Computed values

1. C6H12N2O4 [P-1], at a pressure of 1 GPa: LC-ωPBE calculated energy band gap 10.45 eV
2. TiHfN [P4/nmm], lattice parameters set to HfCrN values: hybrid DFT (HSE06) calculated energy band gap 0.00 eV
3. TiRb2ClBr5 [I4mm]: hybrid DFT (HSE06) calculated energy band gap 2.74 eV
4. UAl3 [Pm-3m], +1.5% uniaxial strain along [001]: DFT-PBEsol (remark: not the ground state) calculated energy band gap 0.00 eV; vs lab value: unstrained UAl3 (Pm-3m): band gap = 0 eV (a metal, no gap)
5. K2Mn2STeSe [Cm]: PBEsol0 calculated energy band gap 2.84 eV
6. SnCl3Br [Pmn2_1], at a pressure of 2 GPa: HSE06+D3 calculated energy band gap 4.10 eV
7. TiMgF6 [P-31c], uniaxially strained by +3% along [0001]: B3PW91 calculated energy band gap 7.09 eV
8. chalcopyrite CdSiAs2, uniaxially strained by +1% along [001]: DFT-PBEsol calculated energy band gap 0.60 eV; vs lab value: unstrained CdSiAs2 (chalcopyrite, I-42d): band gap = 1.6 eV (298 K)
9. CoNiP [P4/nmm], +3% biaxial strain in the (100) plane, other dimensions held: OFR2 calculated energy band gap 0.00 eV
10. Ti2BiNaO6 [P4mm]: PBE0 calculated energy band gap 4.48 eV; vs lab value: Ti2BiNaO6 (alloy, R3c): band gap = 3.26 eV (diffuse reflectance)
11. CuO2F [C222_1], lattice parameters set to AuO2F values: SCAN+rVV10 calculated energy band gap 0.58 eV
12. V2Se3Te [R3m]: hybrid DFT (HSE06) calculated energy band gap 0.00 eV
13. SnPb2TeO4Br2 [Amm2]: r2SCANh calculated energy band gap 2.32 eV
14. MgCuSTe [P4/mmm]: HSE12s calculated energy band gap 0.00 eV
15. Fe3Ta2Zr [P4/mmm], spin polarisation off: DFT (LDA) calculated energy band gap 0.00 eV
16. S [P21/c], -3.6% biaxial strain in the (100) plane, other dimensions held: HSE06+D3(BJ) calculated energy band gap 3.18 eV; vs lab value: unstrained S (Fddd): band gap = 2.65 eV (direct)